DFT results

Task: estimate the PBEsol result for monoclinic wolframite-type copper(II) tungstate (remark: not the ground state).
Answer: V/N 10.7 Å³/atom
Experimentally, CuWO4 (P-1) has a volume of 11.02 Å³/atom (diffraction).